With PBEsol, we obtain for Ta2NbW8 in C2/m (at 6 GPa) a volume of 15.8 Å³/atom.
In the lab, C18H10Cl2 (P-1) shows a volume of 10.80 Å³/atom (293 K, diffraction). Calculations on C18H10Cl2 in P-1 with rVV10 (remark: doubtful: the cell isn't fully relaxed) yield a volume of 10.3 Å³/atom.
With HSE06, we obtain for F6 Mo1 Ni1 in No. 148 a volume of 13.6 Å³/atom.
With PBEsol, we obtain for Cu4 Sn1 Zn1 in No. 12 a volume of 13.5 Å³/atom.
With PET-OMat-S (machine-learned potential), we obtain for Ag1 In2 Mn1 Te4 in No. 121 ((001) in-plane biaxial strain of -1.5%) a volume of 34.9 Å³/atom.
Calculations on Ge1 Mn1 Sc1 in No. 139 with optPBE-vdW yield a volume of 16.7 Å³/atom.
Measurements on C9H5N (P-1) at ambient pressure find a volume of 11.28 Å³/atom (120 K, diffraction). Calculations on C9H5N in No. 2 (at p = 1 GPa) with rVV10 yield a volume of 10.1 Å³/atom.
Calculations on B6 N1 P5 in No. 25 ((001) in-plane biaxial strain of -1.5%) with PBEsol yield a volume of 10.3 Å³/atom.
Experiment gives unstrained Br5 Cs1 Sn2 (I4/mcm) a volume of 34.36 Å³/atom (diffraction). Calculations on Br5 Cs1 Sn2 in No. 140 (-3% strain applied along the [110] axis) with CHGNet 0.3.0 (machine-learned potential) yield a volume of 38.1 Å³/atom.
With r²SCAN, we obtain for O1 Se1 Ti1 in No. 144 a volume of 24.1 Å³/atom.
In experiments on Li3PO4 (Pmn21), the volume is 9.72 Å³/atom (diffraction). Calculations on β-lithium orthophosphate with PET-OMat-S (machine-learned potential) yield a volume of 9.9 Å³/atom.
Calculations on In3GaBP5 in R3m with r²SCAN yield a volume of 21.8 Å³/atom.
With SevenNet-0 (machine-learned potential), we obtain for V5W2Cr in I4/mmm (at 12 GPa) a volume of 13.1 Å³/atom.
Calculations on Sr3SnTe4 in Pmm2 (+1% uniaxial strain along [001]) with PBEsol yield a volume of 35.3 Å³/atom.
Calculations on Nb3 Ni4 in No. 139 with SG4 yield a volume of 13.6 Å³/atom.
With rVV10, we obtain for C16H14IN3Se2 in No. 1 (remark: doubtful: the cell isn't fully relaxed) a volume of 11.6 Å³/atom.
Calculations on Mn2 Mo3 Ni3 Pt2 in No. 123 ((110) in-plane biaxial strain of +2%) with r²SCAN (remark: doubtful) yield a volume of 13.9 Å³/atom.
With rVV10, we obtain for C1 I2 Se4 in No. 33 (at p = 6 GPa) a volume of 24.6 Å³/atom.
Calculations on Co1 Ru5 Ta2 in No. 123 ((100) in-plane biaxial strain of -1.5%) with PET-OMat-S (machine-learned potential) yield a volume of 14.2 Å³/atom.
Calculations on Hf2 S4 Sn1 Te2 in No. 156 ((0001) in-plane biaxial strain of -1.6%) with r²SCAN+D3(BJ) yield a volume of 24.7 Å³/atom.
Calculations on Zr3Co4Ge2Si2 in Immm with MACE-MPA-0 (machine-learned potential) yield a volume of 14.7 Å³/atom.
With PBEsol, we obtain for germanium(IV) selenide in No. 15 a volume of 27.0 Å³/atom.
Calculations on Ag4 V1 in No. 12 with PBEsol yield a volume of 16.3 Å³/atom.
Calculations on Sb3 Se1 Y4 in No. 25 with PBEsol yield a volume of 28.2 Å³/atom.